{"compound": "AlBN2", "space_group": "P3m1", "system": "(11-20) surface plane, 4.3-Å-thick slab", "method": "DFT-PBE", "E_vac − E_VBM [eV]": 4.9}
{"compound": "SnCuPF", "space_group": "P4/mmm", "method": "revPBE", "electronic density of states near the Fermi level (within about 0.4 eV) [states/eV per atom]": 0.149}
{"compound": "YMn6Sn4Ge2", "space_group": "P6/mmm", "method": "DFT-r2SCAN", "electronic density of states near the Fermi level (within about 0.4 eV) [states/eV per atom]": 0.654, "near-E_F spin polarization [%]": -23.98, "highest spin moment of any atom [μB]": 3.075, "experiment": "ordered moment = 2.19 μB (hexagonal, Ge on 2c, single crystal, for Mn, 1.5 K, single-crystal neutron diffraction)"}
{"compound": "Nb", "space_group": "Im-3m", "system": "(001) surface, 8.2 Å film", "method": "r2SCAN+SOC", "surface energy [J/m2]": 2.4, "experiment": "Nb (Im-3m): mean surface energy = 2.1 J/m² (high temperature, printed temperature unit doubtful)"}